Computed values

tetragonal ordered Mg0.4Hg0.2Zn0.4Se [I-4m2, #119] | HSE06 | calculated smallest valence-to-conduction band gap at the same k-point 1.901 eV
rhombohedral ordered Hg0.2Zn0.8Te [R3m, #160] | PBEsol | enthalpy of formation -0.34 eV atom⁻¹
Ga4PSb3 [Cmmm] | PBEsol | incompressibility 69 GPa
monoclinic magnesium tantalum oxide (MgTa2O6) [C2/m, #12] | r2SCAN | incompressibility 123 GPa [lab value: MgTa2O6 (P42/mnm): bulk modulus = 205.8 GPa (powder, high-pressure synchrotron X-ray diffraction)]